DFT results

r2SCAN meta-GGA run on Zn2ZrTiO6 (#12) finished: computed smallest valence-to-conduction band gap at the same k-point = 2.852 eV
DFT-LDA run on HfZrO4 (#115), -1.5% uniaxial strain along [001] finished: computed smallest valence-to-conduction band gap at the same k-point = 4.036 eV
HSE06@PBE run on YAlO3 (#167), -1.2% uniaxial strain along [0001] finished: computed smallest valence-to-conduction band gap at the same k-point = 7.052 eV
HSE06@PBE run on wurtzite AlAs (P63mc) finished: computed smallest valence-to-conduction band gap at the same k-point = 2.387 eV; vs experiment: AlAs (F-43m): smallest direct gap = 3.02 eV
HSE06@PBE run on SnSi3C4 (P-43m) finished: computed smallest valence-to-conduction band gap at the same k-point = 2.553 eV
DFT (PBEsol) run on Ga4AlAs4Sb (Imm2), -3.6% uniaxial strain along [001], other dimensions held finished: computed smallest valence-to-conduction band gap at the same k-point = 0.500 eV
DFT-LDA run on MgZn4S5 (#160), +3% biaxial strain in the (0001) plane, other dimensions held finished: computed smallest valence-to-conduction band gap at the same k-point = 1.887 eV
HSE06 hybrid DFT run on LaCuOSe (#129), +2% biaxial strain in the (110) plane finished: computed smallest valence-to-conduction band gap at the same k-point = 2.592 eV; vs experiment: unstrained LaCuOSe (P4/nmm): band gap = 2.8 eV (direct)
r2SCAN meta-GGA run on Bi2ScSbTe6, isolated sheet finished: computed smallest valence-to-conduction band gap at the same k-point = 1.448 eV
HSE06 hybrid DFT run on ScGaO3 (P63/mmc), +2.4% biaxial strain in the (11-20) plane, other dimensions held finished: computed smallest valence-to-conduction band gap at the same k-point = 4.400 eV
GW (G0W0@PBE) run on MgZnO2 (#123), +3% biaxial strain in the (001) plane finished: computed smallest valence-to-conduction band gap at the same k-point = 4.070 eV; vs experiment: MgZnO2 (alloy, P63mc): band gap = 4.5 eV (film)
GLLB-SC run on CdZn2O3 (Cm), +3% uniaxial strain along [100], other dimensions held finished: computed smallest valence-to-conduction band gap at the same k-point = 1.480 eV
HSE06 hybrid DFT run on AsSbSeTe2 (#8) finished: computed smallest valence-to-conduction band gap at the same k-point = 0.220 eV
r2SCANh run on InLuO3 (R32), on the lattice of GaLuO3 finished: computed smallest valence-to-conduction band gap at the same k-point = 4.424 eV
DFT (PBEsol) run on KLaSn2O6 (#123) finished: computed smallest valence-to-conduction band gap at the same k-point = 2.010 eV
HSE06@PBE run on K2NiF4-type Sr2ZrO4, at 4 GPa finished: computed smallest valence-to-conduction band gap at the same k-point = 5.291 eV
HSE06@PBE run on MgZn5O6 (#157), -2.25% biaxial strain in the (0001) plane, other dimensions held finished: computed smallest valence-to-conduction band gap at the same k-point = 2.955 eV
PBE0@PBE run on wurtzite GaP (P63mc), +1.2% uniaxial strain along [11-20] finished: computed smallest valence-to-conduction band gap at the same k-point = 2.563 eV; vs experiment: GaP (wurtzite, P63mc): band gap = 2.13 eV (nanostructure, 4 K)
GW (G0W0@PBE) run on AlBNP (P3m1), -2% biaxial strain in the (0001) plane finished: computed smallest valence-to-conduction band gap at the same k-point = 2.272 eV
DFT (PBEsol) run on SrSn6N8 (Imm2) finished: computed smallest valence-to-conduction band gap at the same k-point = 1.631 eV
r2SCAN meta-GGA run on B2NP (#160), +2% biaxial strain in the (0001) plane finished: computed smallest valence-to-conduction band gap at the same k-point = 1.401 eV
r2SCAN meta-GGA run on MgCdZn2O4 (#156) finished: computed smallest valence-to-conduction band gap at the same k-point = 0.796 eV
HSE06 hybrid DFT run on MgGeN2 (#156) finished: computed smallest valence-to-conduction band gap at the same k-point = 1.270 eV; vs experiment: MgGeN2 (Pna21): band gap = 4.28 eV (film, optical transmittance)
r2SCAN+rVV10 run on KLiH2O2 (#6), -2% biaxial strain in the (100) plane finished: computed smallest valence-to-conduction band gap at the same k-point = 3.431 eV
GW (G0W0@PBE) run on Zn2SeS (#115), +1% biaxial strain in the (001) plane finished: computed smallest valence-to-conduction band gap at the same k-point = 2.631 eV
DFT (PBEsol) run on LaInO3 (#74) finished: computed smallest valence-to-conduction band gap at the same k-point = 2.743 eV
HSE06@PBE run on MgZnSe2 (R3m), +1.5% biaxial strain in the (0001) plane finished: computed smallest valence-to-conduction band gap at the same k-point = 2.597 eV
GW (G0W0@PBE) run on cubic perovskite AgMgF3, on the lattice of NaMgF3 finished: computed smallest valence-to-conduction band gap at the same k-point = 5.783 eV
DFT (PBE) run on ScCu2GaO4 (P-3m1), +1.6% uniaxial strain along [0001] finished: computed smallest valence-to-conduction band gap at the same k-point = 1.545 eV
HSE06 hybrid DFT run on BN, isolated sheet, +0.75% biaxial strain in its plane finished: computed smallest valence-to-conduction band gap at the same k-point = 6.070 eV
HSE06@PBE run on Li6Hf2O7 (#15) finished: computed smallest valence-to-conduction band gap at the same k-point = 5.942 eV
GLLB-SC run on AlGa2N3 (#9) finished: computed smallest valence-to-conduction band gap at the same k-point = 4.050 eV; vs experiment: AlGa2N3 (alloy, P63mc): band gap = 4.09 eV (film, photoluminescence peak)